- tetragonal ordered GaP0.4As0.6 (I-4m2, #119), on the lattice of In5P2As3: HSE06 calculated VBM–CBM gap 0.00 eV [expt.: unstrained GaP0.4As0.6 (alloy, F-43m): band gap = 1.91 eV (300 K)]
- monoclinic Cd3Hg3Se2Te3S (Cm, #8): rev-vdW-DF2 (remark: doubtful: it includes the strain energy of another functional's geometry) energy of mixing ΔE_mix (reference states: Cd3Hg3Se2Te4 and Cd3Hg3Se2S4, both in space group Cm) 11.31 meV/atom
- tetragonal NaBSiS4 (I-4, #82): PBEsol V/N 19.9 A^3/atom
- ZnLaYAl (F-43m): LDA electronic density of states near the Fermi level (within about 0.2 eV) 0.915 states/eV per atom, mean carrier speed at the Fermi energy 2.684 10⁵ m/s
- monoclinic strontium calcium oxide (SrCa5O6) (C2/m, #12): HISS calculated lowest direct bandgap 6.348 eV
- Mg5SSeTe3 (R3m), +0.8% uniaxial strain along [0001]: PBEsol total (electronic + ionic) dielectric constant 8.0
- Mg2Zn3SSe4 (R3m): LDA+U harmonic mean of the directional hole effective masses 0.362 m_e
- CuInSTe (I212121): PBEsol V/N 24.9 A^3/atom
- rhombohedral potassium rhodium telluride (KRhTe2) (R-3m, #166): HSE06 lattice parameter a 4.081 angstrom, cell length c 23.28 angstrom, volumetric mass density 5.894 g/cm³, mean nearest-neighbour (NN) spacing 2.889 angstrom
- hexagonal magnesium germanide (MgGe5) (P-62m, #189): SevenNet-0 (machine-learned potential) E_f 0.16 eV atom⁻¹
- triclinic SrCu2SiS3Se (P1, #1), +1.6% biaxial strain in the (001) plane: PBEsol (remark: without LO-TO splitting) highest-frequency Γ mode without LO–TO splitting 490 cm^-1
- rhombohedral In5N2PAs2 (R3m, #160), +2.4% biaxial strain in the (0001) plane, other dimensions held: r2SCAN+SOC electronic density of states near the Fermi level (within about 0.2 eV) 0.076 states/eV per atom